{"compound": "NiAuCuIn", "space_group": "P4222, tetragonal", "method": "LDA (VWN)", "remark": "doubtful: it includes the strain energy of another functional's geometry", "energy relative to the F-43m ordering [meV per atom]": -1.037}
{"compound": "W2V2S5Te3", "space_group": "Pm", "system": "-0.75% biaxial strain in the (100) plane", "method": "PBEsol+DMFT", "max. long-lived d moment (PM state) [μ_B]": 0.435, "maximum instantaneous local moment of a d shell [μ_B]": 1.883, "ratio of the quasiparticle effective mass to the band mass": 1.248}
{"compound": "NbIrGa5", "space_group": "P4/mmm", "method": "r²SCAN", "volume per atom [Å³/atom]": 16.3}
{"compound": "W3ReO12", "space_group": "I4mm, tetragonal", "method": "EV93", "power reflection coefficient at 589 nm [%]": 18.25, "refractive index at 589 nm": 2.483, "refractive index at 193 nm": 1.340, "optical constant k at λ = 193 nm": 0.865}
{"compound": "Mn2Ga3", "space_group": "P-3m1, trigonal", "method": "PET-OMat-S (machine-learned potential)", "VRH shear modulus G [GPa]": 49.50, "Hill-averaged Young's modulus [GPa]": 125.1, "stiffness matrix element C11 [GPa]": 156.8, "stiffness matrix element C12 [GPa]": 68.21, "stiffness matrix element C13 [GPa]": 32.83, "stiffness matrix element C33 [GPa]": 214.1}
{"compound": "HgGaN3O6", "space_group": "R3, rhombohedral", "method": "r²SCAN", "remark": "doubtful", "reciprocal of the direction-averaged inverse hole effective mass [m_e]": 2.219}
{"compound": "C2H6N10O2", "space_group": "P-1, triclinic", "system": "at 6 GPa", "method": "rVV10", "remark": "without LO-TO splitting", "maximum zone-center phonon frequency (no LO-TO splitting) [1/cm]": 3097}
{"compound": "C16H22O8", "space_group": "P-1, triclinic", "system": "at 2 GPa", "method": "r2SCAN+D3(BJ)", "lowest ω_opt(Γ) (< 0 if imaginary) [1/cm]": 67.21}
{"compound": "HgCoC4N4Se4", "space_group": "I-4, tetragonal", "system": "+0.8% biaxial strain in the (001) plane", "method": "HSE06", "volume per atom [Å³/atom]": 24.8, "lab value": "unstrained HgCoC4N4Se4 (I-4): volume = 21.00 Å³/atom (213 K, diffraction)"}
{"compound": "MoFe2Pt3", "space_group": "P4/mmm", "method": "BLYP", "remark": "doubtful: it includes the strain energy of another functional's geometry", "formation energy [eV atom⁻¹]": -0.17}
{"compound": "2H-MoSSe", "method": "SCAN+rVV10", "calculated band gap [eV]": 0.00, "lab value": "MoSSe (Janus 1H monolayer, P3m1): optical gap = 1.75 eV (monolayer, 77 K, photoluminescence)"}
{"compound": "Ti4SnC2Se", "space_group": "P-6m2, hexagonal", "method": "LDA", "density of states N(E) averaged over approximately EF ± 0.2 eV [states/eV per atom]": 0.459}
{"compound": "Pb6SiGeO2", "space_group": "P4/mmm", "method": "PBEsol", "bulk modulus B [GPa]": 63}
{"compound": "TaWMo2S8", "space_group": "P3m1, trigonal", "method": "r2SCAN+D3(BJ)", "crystallographic density Dx [g/cc]": 6.157, "⟨dNN⟩ [Å]": 2.417, "lattice parameter a [Å]": 3.208, "lattice parameter c [Å]": 24.61, "average nearest-neighbor distance at the 6-coordinate Mo site [Å]": 2.409}
{"compound": "NbRu4Al3", "space_group": "Cmmm, orthorhombic", "system": "-1.6% biaxial strain in the (100) plane", "method": "r²SCAN", "calculated band gap [eV]": 0.00}
{"compound": "InAl5As4P2", "space_group": "P3m1, trigonal", "system": "at 2 GPa", "method": "DD-r2SCANH", "lowest photon energy hν with α ≥ 10 μm⁻¹ [eV]": 3.684, "power reflection coefficient at 589 nm [%]": 24.91, "refractive index at 589 nm": 2.993, "optical constant k at λ = 589 nm": 0.000, "refractive index at 193 nm": 2.071, "optical constant k at λ = 193 nm": 3.047}